DFT results

| Compound | Space group | System | experiment | Method | Remark | Result |
|---|---|---|---|---|---|---|
| trigonal ordered Mg0.5Zn0.5O | No. 156 | [1-100] axis strained uniaxially by -1% | - | rigid-ion Morse (force field) | - | mean atomic volume 11.8 Å³ per atom |
| modified-fluorite ruthenium oxide | - | - | RuO2 (P42/mnm): volume 10.46 Å³/atom (diffraction) | SevenNet-0 (machine-learned potential) | - | mean atomic volume 9.8 Å³ per atom |
| monoclinic AlPS2Te2 | No. 5 | biaxially strained by +3% in the (001) plane | - | PBE+D3(BJ) | - | E(ε) − E(0) 1.695 meV atom⁻¹; ⟨σ_∥⟩ (tension positive) 0.285 GPa |
| tetragonal V3Fe3Co2 | No. 115 | biaxially strained by +1% in the (001) plane | - | DFT-LDA | - | magnetic moment 0.96 μB/atom |
| rhombohedral ordered PbZr0.5Ti0.5O3 | No. 160 | - | - | HSE06 hybrid DFT | - | calculated E_g (direct) 4.290 eV |
| Al2SeS | P-6m2 | - | - | DFT-LDA | - | mean atomic volume 22.4 Å³ per atom |
| monoclinic ordered W0.75Mo0.25 | No. 10 | - | - | DFT (PBE) | - | mean atomic volume 16.1 Å³ per atom |
| rock-salt SrSe | Fm-3m | - | formation enthalpy -385.8 kJ/mol, or -1.999 eV/atom (298 K) | DFT (PBEsol) | - | formation energy from the elements -2.07 eV atom⁻¹ |
| NaLiNb2O6 | R3 | +3% biaxial strain in the (11-20) plane | - | DFT (PBEsol) | - | mean atomic volume 12.4 Å³ per atom |
| monoclinic RbAu3S2 | No. 12 | [010] axis strained uniaxially by -0.75% | - | r2SCAN meta-GGA | - | E(ε) − E(0) 0.818 meV atom⁻¹; uniaxial tensile stress (negative in compression) -1.219 GPa |
| rhombohedral antimony tritelluride | No. 166 | biaxially strained by +3% in the (0001) plane | unstrained Sb2Te3 (rhombohedral, R-3m): highest zone-centre phonon 165 cm⁻¹ (Raman spectroscopy) | PET-MAD-S 1.6+D3(BJ) (machine-learned potential) | without LO-TO splitting | highest phonon wavenumber at q = 0 (without LO–TO splitting) 168 cm^-1 |
| TaNbC2 | Fd-3m | - | - | r2SCAN meta-GGA | - | density of electronic states g(E) within roughly 0.4 eV on either side of the Fermi level 0.316 states/eV per atom |